{"compound": "Ag2ZnGeSe3S", "space_group": "Cm, #8", "method": "PBEsol", "max. Γ phonon freq. (computed cell) [cm-1]": 334.4, "mixing enthalpy with respect to I-42m Ag2ZnGeS4 and I-42m Ag2ZnGeSe4 [meV/atom]": 1.978}
{"compound": "lutetium aluminum oxide (LuAlO3)", "space_group": "R32, #155", "system": "at the lattice parameters of GaAlO3", "method": "HSE06", "computed band-gap energy [eV]": 6.99}
{"compound": "BaNiO2", "space_group": "Cmcm", "method": "rigid-ion Morse (force field)", "remark": "doubtful: it relaxed to a cell whose proportions differ from the given one's by over 8%; without LO-TO splitting", "highest optical phonon frequency at Γ [cm-1]": 620}
{"compound": "Fe", "space_group": "Fm-3m, #225", "measured": "volume = 11.58 Å³/atom (diffraction)", "method": "MEAM (force field)", "V/N [Å^3/atom]": 11.8}